Simulation summary

[WC] rhombohedral Hf2Mo3Pt [R-3m], in the Hf2Ta3Pt lattice: electronic DOS in a window of about ±0.2 eV centered on the Fermi energy = 1.135 states/eV per atom
[HISS+SOC] monoclinic Hg2ZnSTe2 [Cm]: calculated minimum direct band gap = 0.663 eV
[DFT (r2SCAN)] triclinic ordered Li2SnSe1.5S0.5Te [P1]: volume per atom = 27 Å³/atom
[vdW-DF3-opt1] orthorhombic TaW5 [Cmmm]: electronic DOS in a window of about ±0.2 eV centered on the Fermi energy = 0.392 states/eV per atom
[PET-MAD-S 1.6 (machine-learned potential)] trigonal Pb2SnS2Te [P3m1]: C44 = 38.06 GPa, isotropic Poisson ratio (VRH) = 0.291, polycrystalline P-wave velocity = 3.402 km/s, S-wave velocity of the polycrystalline material = 1.847 km/s, Debye temperature (elastic) = 200.4 K
[PET-MAD-S 1.6 (machine-learned potential)] orthorhombic SiC [Imm2], at 4 GPa: volume per atom = 11 Å³/atom; vs expt.: SiC (R3m) at ambient pressure: volume = 10.33 Å³/atom (diffraction)
[hybrid DFT (HSE06)] KC2O2 [C2/m]: calculated band gap E_g = 4.2 eV
[PET-OMAD-S (machine-learned potential)] Ba2Y2Ag2S2TeSe3 [Cm]: ΔH_f = -1.6 eV per atom
[PET-OMat-S (machine-learned potential)] tetragonal Ag2IrNiCu2Al2 [P-4m2]: volume per atom = 14 Å³/atom
[DFT (PBEsol)] monoclinic ordered Mg0.8Cd0.2O [C2/m]: Debye temperature (elastic) = 689.5 K
[r2SCAN+SOC] BaHfBi2 [R-3m], +1% biaxial strain in the (0001) plane: electronic DOS in a window of about ±0.2 eV centered on the Fermi energy = 0.227 states/eV per atom, average Fermi velocity = 5.456 10⁵ m/s, elastic strain energy = 1.519 meV atom⁻¹, average in-plane stress (tensile positive) = 0.715 GPa
[DFT (r2SCAN)] tetragonal Ag8Al [I4/mmm], biaxial ε_∥ = +3%, (110) plane (remark: without LO-TO splitting): highest-frequency Γ mode without LO–TO splitting = 197 cm^-1